Simulation summary

Calculations on Cd3BeO4 [Pmn21] with DFT-r2SCAN yield a hole-polaron mass m_pol of 2.5 m_e.
Calculations on a film of Al₀.₇Ta₀.₃O₁.₈ on Si₃Ge with DFT-r2SCAN (remark: a learned potential made the glass; this method failed its lab check) yield an insulator density of 4.653 g cm⁻³ and a relative permittivity of the insulating film at optical frequencies of 3.093.
Calculations on Ba₃YTi₂O₉ [P-3m1] with DFT-r2SCAN yield a stiffness constant D in the magnon dispersion E = Dq² of 651 meV Å² and an exchange stiffness constant of 1.2 pJ/m.
Calculations on CaV2O6 [C2/c] (at 300 K) with DFT-r2SCAN yield a median τ of heat-carrying phonons along the direction of lowest κ of 3.4 ps.
With r2SCAN+rVV10, we obtain for Rb₂HgBr₃Cl [Immm] an absolute value of eQV_zz/h at the mercury nucleus of 69.6 MHz and a highest NQR transition frequency for Hg of 35.0 MHz.
With DFT-r2SCAN, we obtain for IrIn3 [P42/mnm] a Vzz(Ir) of -2.62 ×10²¹ V/m², an asymmetry parameter η of the Ir EFG tensor of 0.25, an absolute value of eQV_zz/h at the iridium nucleus of 51.7 MHz and a highest NQR transition frequency for Ir of 26.1 MHz.
Calculations on amorphous Te₈₆Sb₁₄ with r2SCAN with HSE06's shift yield a calculated E_Tauc of 0.665 eV.
Measurements on LiI (Fm-3m) find a highest zone-centre phonon of 144 cm⁻¹ (film, far-infrared transmission). Calculations on rock-salt LiI with r2SCANh (remark: without LO-TO splitting) yield a highest phonon wavenumber at q = 0 (without LO–TO splitting) of 122 cm^-1.
Calculations on Pd(001) on LiAlO₂(100) (γ-LiAlO2 type) with r2SCAN+rVV10 yield an interfacial distance of 2.01 Å.
Calculations on holes in CuIn5Se4S4 [P-42m] with r2SCAN+SOC (remark: The undoped crystal's own electrons and holes change the coefficient by 10 μV/K or more up to 10¹⁹ per cm³ at 600 K and up to 10²⁰ at 900 K, and the second set's often at heavier doping and lower temperature too. Those values, of which some even have their sign reversed, hang on the gap, and on giving electrons and holes the same relaxation time. r2SCAN usually makes a gap too narrow. HSE06 gives these bands a gap of 1.34 eV; The holes are so heavy that they may hop rather than move in bands, which the calculation assumes) yield a S at carrier concentration 1e+19 cm⁻³ and T = 900 K of -183 μV/K.
With DFT-r2SCAN, we obtain for AlPO4 [I-4] (at 300 K) a frequency at which the normalised accumulated lattice thermal conductivity reaches 50% of 87 cm^-1 and a frequency at which the normalised accumulated lattice thermal conductivity reaches 90% of 198 cm^-1.
Calculations on RbK₆O₂ [P-1] with r2SCAN+rVV10 yield a formation energy relative to the convex hull of 46 meV atom⁻¹, an E_coh of 2.10 eV/atom, an electronic density of states at the Fermi level N(EF) of 0.23 per eV per atom, a Sommerfeld parameter γ from the bare DOS at EF of 4.86 mJ/(mol K²) and a crystallographic density Dx of 1.23 g cm⁻³.